First-principles data

At the HSEsol level, KLiCdO2 [P3m1, No. 156] shows a calculated smallest direct gap of 2.603 eV. According to PBEsol, BeAg2Br4 [I-42m, No. 121] has a formation energy of -0.71 eV per atom. According to r2SCAN+D3(BJ), As2Te3 [C2/m] has a volume of 28.2 Å³ per atom. According to rVV10, BN [P-6m2, No. 187] (+1% [0001] uniaxial strain) has a volume of 9.2 Å³ per atom. In the lab, unstrained BN (F-43m) shows a volume of 5.91 Å³/atom (diffraction). According to PBEsol, RbScC2S4O2 [P-1, No. 2] has a volume of 19.8 Å³ per atom. At the PET-OMat-S (machine-learned potential) level, Cd2Zn2S3Se [Pm, No. 6] (remark: without LO-TO splitting) shows a highest zone-center phonon frequency of 295 cm⁻¹. At the GFN1-xTB (tight binding) level, Ga5NP4 [Imm2, No. 44] shows a volume of 20.5 Å³ per atom. According to PBEsol, YScN2 [C2/m, No. 12] has a bulk modulus of 185 GPa. According to PET-MAD-S 1.6 (machine-learned potential), Ba2Sr2Li3AgAs4 [Imm2, No. 44] has a volume of 25.7 Å³ per atom. At the HSE06 level, Co2IrSi3 [P4/mmm, No. 123] (lattice parameters set to Ru2IrSi3 values) shows a calculated band gap of 0.00 eV. At the r²SCAN level, Fr3TeS [P-6] shows a volume of 49.5 Å³ per atom. At the N12 level, MgCd3Hg2S6 [P3m1] (remark: without LO-TO splitting) shows a highest zone-center phonon frequency of 360 cm⁻¹.